At the r2SCAN meta-GGA level, Ca₂SiTe₄ (space group P2₁/m, no. 11) (remark: doubtful) shows an electron band mass of 0.44 m₀.
According to r2SCAN+D3(BJ), S (space group P21/c) has a volume per atom of 25 Å3/atom. When S (Fddd) is measured, the volume is 25.76 Å³/atom (298 K, diffraction).
According to DFT (PBEsol), Ag₂PbSiO₄ (space group I-4, no. 82) (at 4 gigapascals) has a theoretical direct band gap of 1.500 eV.
According to SCAN+rVV10, RbReF₆ (space group Fm-3m, no. 225) has a total magnetic moment per atom of 0.2 Bohr magnetons per atom.
At the SevenNet-0 (machine-learned potential) level, Mn₅NiCu₄ (space group P3m1, no. 156) (remark: not the ground state) shows an elastic tensor component C44 of 53.09 GPa, a Poisson's ratio ν_H in the Hill approximation of 0.359, a longitudinal acoustic velocity (polycrystalline average) of 5.225 km s⁻¹, a v_t (polycrystal) of 2.447 km s⁻¹ and a Debye temperature from elastic constants of 364.1 K.
According to GW (G0W0 from PBE), K2GeF6 (space group P-3m1) has a theoretical electronic band gap of 10.5 eV.
At the r2SCAN+D3(BJ)+SOC level, Na₅NpO₆ (space group C2/m, no. 12) (+0.75% equibiaxial strain in (100)) shows a volume per atom of 13 Å3/atom. Measurements on unstrained Na5NpO6 (C2/m) find a volume of 13.07 Å³/atom (298 K, diffraction).
According to HSE06+D3, C₇H₅P (space group Pc, no. 7) (+1% strain along the [010] axis, no transverse cell relaxation) has a mean nearest-neighbor separation of 1.163 Å, a shortest center-to-vertex distance in the P coordination polyhedron of 1.716 Å and a longest P–X distance (X = first-shell neighbor) of 1.720 Å.
According to r2SCAN meta-GGA, YC₁₂ (space group Fm-3m, no. 225) has a density of states within about 0.4 eV of the Fermi energy of 0.285 states/eV per atom.
At the HSE12 level, CaCd₂S₃ (space group C2/m, no. 12) (with the lattice vectors of CaMg₂S₃) shows a theoretical electronic band gap of 3.1 eV.
At the PET-OMat-S (machine-learned potential) level, Ir₂Pt₃Cu₂ (space group R3m, no. 160) shows a polycrystalline shear modulus in the Voigt-Reuss-Hill approximation of 85.60 GPa, a polycrystalline Young's modulus (Hill) of 228.3 GPa, an elastic tensor component C11 of 377.5 GPa, an elastic tensor component C12 of 172.5 GPa, an elastic tensor component C13 of 156.3 GPa and an elastic tensor component C33 of 334.5 GPa.
At the PET-MAD-S 1.6 (machine-learned potential) level, ZrAuAl (space group Pnma, no. 62) shows a lowest zone-center optical phonon frequency (negative if imaginary) of 48.15 cm^-1.